First-principles data

Phosphorus at the arsenic position (P_As) in CuAu-ordered GaAlAs2 (space group P-4m2) (1 of 16 replaced) was studied in HSE06@PBE, where its calculated maximum bandgap in the neighbourhood of the Fermi energy equals 1.804 eV and its calculated ε(lowest unoccupied) − ε(highest occupied) equals 1.804 eV.
When undoped AgAlS2 (I-42d) is measured, the band gap is 3.19 eV (single crystal, 300 K, thermoreflectance). A neutral vacancy on the sulfur sublattice (V_S) in chalcopyrite silver aluminium sulfide (space group I-42d) (calculated in a cell of 32 atoms) was studied in HSE06@PBE, where its calculated maximum bandgap in the neighbourhood of the Fermi energy equals 2.635 eV and its calculated ε(lowest unoccupied) − ε(highest occupied) equals 2.635 eV.
Chlorine at the selenium position (Cl_Se) (site 1 of 3) in Y2Bi2Se3Te3 (space group P1) (1 of 9 replaced) was studied in LDA, where its calculated maximum bandgap in the neighbourhood of the Fermi energy equals 0.387 eV and its calculated ε(lowest unoccupied) − ε(highest occupied) equals 0.000 eV.
A neutral vacancy on the oxygen sublattice (V_O) (site 3 of 6) in HfZr3O8 (space group Amm2) (calculated in a cell of 24 atoms) was studied in GGA-PBEsol, where its calculated maximum bandgap in the neighbourhood of the Fermi energy equals 2.838 eV and its calculated ε(lowest unoccupied) − ε(highest occupied) equals 0.983 eV.
Within HSE06, aluminum at the tin position (Al_Sn) in ScSnSe2I (space group I-4m2) (1 of 5 replaced) is found to have a calculated maximum bandgap in the neighbourhood of the Fermi energy of 0.815 eV, a calculated ε(lowest unoccupied) − ε(highest occupied) of 0.042 eV, a total spin magnetic moment of the cell of 1 μ_B and a largest single-site spin moment (m_max) of 0.108 μ_B.
Within r²SCAN+rVV10, tin at the antimony position (Sn_Sb) (site 4 of 4) in Ge2Sb4Se3Te5 (space group Pm) (1 of 8 replaced) is found to have a calculated maximum bandgap in the neighbourhood of the Fermi energy of 0.210 eV and a calculated ε(lowest unoccupied) − ε(highest occupied) of 0.000 eV.
Within HSE06@PBE, niobium at the tantalum position (Nb_Ta) in aluminum tantalate (AlTaO4) (space group I41md) (1 of 6 replaced) is found to have a calculated maximum bandgap in the neighbourhood of the Fermi energy of 4.489 eV and a calculated ε(lowest unoccupied) − ε(highest occupied) of 4.489 eV.
Carbon at the nitrogen position (C_N) (site 7 of 8) in YSc5In2N8 (space group R3m) (1 of 24 replaced) was studied in r²SCAN (remark: doubtful: the moment doesn't fit the electron count, so bands are partly filled on this k-mesh), where its calculated maximum bandgap in the neighbourhood of the Fermi energy equals 0.875 eV and its calculated ε(lowest unoccupied) − ε(highest occupied) equals 0.000 eV.
In the lab, LiNbO3 (R3c) shows an optical gap of 3.78 eV. Within GGA-PBEsol, rhombohedral lithium niobate (space group R3c) is found to have a calculated maximum bandgap in the neighbourhood of the Fermi energy of 3.473 eV and a calculated ε(lowest unoccupied) − ε(highest occupied) of 3.473 eV.
Within HSE06@PBE, nitrogen at the sulfur position (N_S) in cubic zirconium oxysulfide (1 of 8 replaced) is found to have a calculated maximum bandgap in the neighbourhood of the Fermi energy of 1.919 eV, a calculated ε(lowest unoccupied) − ε(highest occupied) of 1.348 eV, a total spin magnetic moment of the cell of 1 μ_B and a largest single-site spin moment (m_max) of 0.231 μ_B.
Neutral antisite arsenic on the phosphorus sublattice (As_P) (next to 3 Al and 1 In) in InAl4P2As3 (space group R3m) (calculated in a cell of 30 atoms) was studied in r²SCAN, where its calculated maximum bandgap in the neighbourhood of the Fermi energy equals 1.090 eV and its calculated ε(lowest unoccupied) − ε(highest occupied) equals 1.090 eV.
As measured, Sb2SeTe2 (R-3m) has a band gap of 0.34 eV (296 K, optical transmission). Sb2SeTe2 (space group R3m) was studied in HSE06@PBE, where its calculated maximum bandgap in the neighbourhood of the Fermi energy equals 0.228 eV and its calculated ε(lowest unoccupied) − ε(highest occupied) equals 0.228 eV.